Benchmark for C4H14Cl2NO8Sm (P21)

Volume. Measurements give 10.70 Å³/atom (293 K, diffraction). Calculations give 10.12 Å³/atom with r²SCAN+rVV10.